Simulation summary

We ran r2SCAN+rVV10 on YZnNiGe2 [F222] and found that its volume is 16.6 Å³/atom.
We ran LDA on A15 V3Pd and found that its volume is 13.1 Å³/atom. Experimentally, V3Pd (Pm-3n) has a volume of 14.07 Å³/atom (diffraction).
When LaInAlSn [Pmmm, no. 47] is calculated with GGA-PBEsol, the volume is 24.7 Å³/atom.
We ran AM05 on Na4BaP2 [R-3m] and found that its volume is 25.3 Å³/atom.
We ran MS-PBEl on PtS [P42/mmc] and found that its volume is 18.6 Å³/atom. When it is measured, the volume is 18.36 Å³/atom (diffraction).
We ran r²SCAN on In2PSb [R3m] (at 1.5 GPa) and found that its volume is 29.5 Å³/atom.
When TiPd7 [Fm-3m, no. 225] (ε_biax = +3% in the (001) plane) is calculated with HISS, the volume is 15.1 Å³/atom.
We ran PET-MAD-S 1.6 (machine-learned potential) on Pt4S7Te [R3m] and found that its volume is 21.6 Å³/atom.
We ran r²SCAN on rhombohedral lanthanum aluminium oxide (ε_biax = +2.4% in the (10-10) plane) and found that its volume is 11.2 Å³/atom. When unstrained LaAlO3 (R-3c) is measured, the volume is 11.05 Å³/atom (diffraction).
We ran HSE on Zr4GaO2S [P-6m2, no. 187] and found that its volume is 15.1 Å³/atom.
When SiC (carborundum) [Imm2, no. 44] (under an applied pressure of 5 GPa) is calculated with PET-MAD-S 1.6 (machine-learned potential), the volume is 10.5 Å³/atom. Measurements on SiC (R3m) at ambient pressure find a volume of 10.35 Å³/atom (diffraction).
We ran optB88-vdW on AsSe (arsenic monoselenide) [R-3m, no. 166] and found that its volume is 22.6 Å³/atom. In experiments on AsSe (P21/c), the volume is 26.63 Å³/atom (diffraction).